## monoclinic MoTi$_2$Hf$_3$N$_6$ (Pm, no. 6)
DFT-PBEsol results
mean density of states in a window of roughly ±0.4 eV centred on E$_F$: 0.370 states/eV per atom

## trigonal Nb$_2$BiSbS$_4$ (P$\bar{3}$m1, no. 164)
DFT-PBE results
formation energy from the elements: -0.83 eV per atom

## monoclinic PtZrSe$_4$ (P2/c, no. 13), biaxially strained by +1% in the (100) plane
PBE+D3(BJ) results
unit-cell parameter a: 5.868 angstrom
b: 7.209 angstrom
lattice constant c: 6.460 angstrom
mass per unit volume: 7.323 g cm⁻³
mean nearest-neighbor separation: 2.569 angstrom
minimum first-shell distance around Pt: 2.527 angstrom

## orthorhombic ordered Ga$_{0.25}$Al$_{0.75}$Sb (Amm2, no. 38)
PET-MAD-S 1.6 (machine-learned potential) results
lowest ω$_{opt}$(Γ) (< 0 if imaginary): 42.31 cm^-1

## TiAlAs (Fdd2), +1.2% biaxial strain in the (001) plane
DFT-PBEsol results
mean density of states in a window of roughly ±0.2 eV centred on E$_F$: 0.363 states/eV per atom

## trigonal NbWHfC$_3$ (P3m1, no. 156)
DFT-PBE results
out-of-plane (c-axis) ρλ product: 12.72 10⁻¹⁶ Ω m²

## Nb5C2N3 (R-3m), -0.5% biaxial strain in the (10-10) plane
DFT-PBE results
remark: doubtful
mean density of states in a window of roughly ±0.2 eV centred on E$_F$: 0.413 states/eV per atom

## hexagonal ordered Zr$_{0.5}$Ti$_{0.5}$Ge (P$\bar{6}$m2, no. 187)
DFT-PBE results
cell volume per atom: 19.1 Å³ per atom

## orthorhombic ordered Zr$_{0.5}$Hf$_{0.5}$Si$_{0.5}$Ge$_{0.5}$ (Pmmm, no. 47), using the ZrTiSiGe cell parameters
TPSS results
mean density of states in a window of roughly ±0.2 eV centred on E$_F$: 0.392 states/eV per atom
⟨v$_F$⟩: 5.174 10⁵ m/s

## monoclinic NiPdPt$_2$Si$_4$ (Pm, no. 6), +1% [001] uniaxial strain
DFT-PBE results
mean density of states in a window of roughly ±0.2 eV centred on E$_F$: 0.317 states/eV per atom
E(ε) − E(0): 0.731 meV/atom
σ$_{uniaxial}$ (tensile > 0): 1.440 GPa

## orthorhombic SnNiKO$_4$ (Pnma, no. 62)
DFT (r2SCAN) results
maximum site-projected spin moment: 1.910 μB

## trigonal Cd$_2$PbSSe$_2$ (P$\bar{3}$m1, no. 164), biaxially strained by +3.6% in the (0001) plane
AM05 results
calculated VBM–CBM gap: 0.17 eV

## trigonal Sr$_2$H$_3$I (P$\bar{3}$m1, no. 164), uniaxial strain ∥ [1$\bar{1}$00]: +2%, transverse dimensions constant
DFT-PBE results
calculated VBM–CBM gap: 2.06 eV

## monoclinic Al$_2$In$_4$P$_3$Sb$_3$ (Cm, no. 8), +3.6% [100] uniaxial strain
PET-OMat-S (machine-learned potential) results
E(ε) − E(0): 7.026 meV/atom
σ$_{uniaxial}$ (tensile > 0): 2.196 GPa

## monoclinic AlAuSSe (Cc, no. 9)
DFT-PBE results
cell volume per atom: 23.9 Å³ per atom

## Ag5CuGe2 (Pmm2)
MACE-MPA-0 (machine-learned potential) results
lowest ω$_{opt}$(Γ) (< 0 if imaginary): 41.55 cm^-1

## rhombohedral Ir$_3$CrSi$_4$ (R3, no. 146)
DFT-PBE results
mean density of states in a window of roughly ±0.2 eV centred on E$_F$: 0.648 states/eV per atom
spin polarization near E$_F$: 16.58 %
maximum site-projected spin moment: 0.397 μB

## monoclinic ordered Ta$_{0.5}$Nb$_{0.5}$Al$_3$ (C2/m, no. 12), biaxially strained by +1.2% in the (001) plane
DFT-PBEsol results
largest Al–ligand distance in the first coordination shell: 2.899 angstrom
relative change in the (001) interplanar spacing: -0.665 %

## cubic MnIrSb (F$\bar{4}$3m, no. 216), using the NiMnSb cell parameters
DFT-PBE results
net magnetization: 1.00 μ_B/atom
expt.: unstrained MnIrSb (C1_b half-Heusler, F-43m): saturation moment per atom 1.27 μB

## orthorhombic ordered Ca$_{0.5}$Sr$_{0.5}$TiO$_3$ (Amm2, no. 38), -3% biaxial strain parallel to (001), zero out-of-plane strain
DFT-PBE results
m$_e$*: 0.56 m₀

## tetragonal NiCo$_2$Nb (P4/mmm, no. 123)
PET-OMat-S (machine-learned potential) results
formation energy from the elements: 0.09 eV per atom

## 4H-zinc sulfide (P6$_3$mc, no. 186)
Stillinger-Weber (force field) results
remark: without LO-TO splitting
highest Γ-point phonon frequency: 474 cm^-1
expt.: ZnS (F-43m): highest zone-centre phonon 278 cm⁻¹ (at 16 K, by Raman scattering)

## orthorhombic Co$_2$MoB$_4$ (Immm, no. 71), biaxially strained by -1.5% in the (010) plane
PET-MAD-S 1.6 (machine-learned potential) results
E(ε) − E(0): 7.109 meV/atom
mean in-plane stress σ$_∥$ (positive = tensile): -9.508 GPa

## hexagonal zinc germanium nitride (P$\bar{6}$m2, no. 187)
optB86b-vdW results
remark: doubtful
DOS at E$_F$: 0.419 states/eV per atom

## rhombohedral BiNa$_2$SbO$_6$ (R3, no. 146), biaxially strained by +0.5% in the (0001) plane
PET-OMat-S (machine-learned potential) results
cell volume per atom: 14.5 Å³ per atom

## B1 lead sulfide, 2 GPa
GLLB-SC results
m$_e$*: 0.18 m₀
expt.: PbS (Fm-3m) at ambient pressure: electron mass 0.1 m_e

## NaCl-type praseodymium arsenide
WC results
net magnetization: 0.98 μ_B/atom

## tetragonal NiMnCoFe (P4mm, no. 99)
DFT-PBE results
net magnetization: 2.18 μ_B/atom
expt.: NiMnCoFe (fcc, Fm-3m): saturation moment per atom 0.19 μB (as-cast, not at 0 K)

## CsNiSn3O8 (Cm)
DFT (r2SCAN) results
maximum site-projected spin moment: 1.070 μB

## rhombohedral ScLaSb$_2$O$_6$ (R3m, no. 160)
DFT-PBE results
cell volume per atom: 18.4 Å³ per atom

## trigonal VNb$_3$Ta$_2$N$_6$ (P3m1, no. 156), P3m1-type order, 0% pairs of dissimilar atoms
DFT-PBEsol results
mean density of states in a window of roughly ±0.4 eV centred on E$_F$: 0.142 states/eV per atom
total energy with respect to the P3m1 configuration with 10% unlike-atom pairs: 1.348 meV/atom

## hexagonal ReTiSe$_4$ (P$\bar{6}$m2, no. 187), 1 GPa
DFT (LDA) results
calculated VBM–CBM gap: 0.00 eV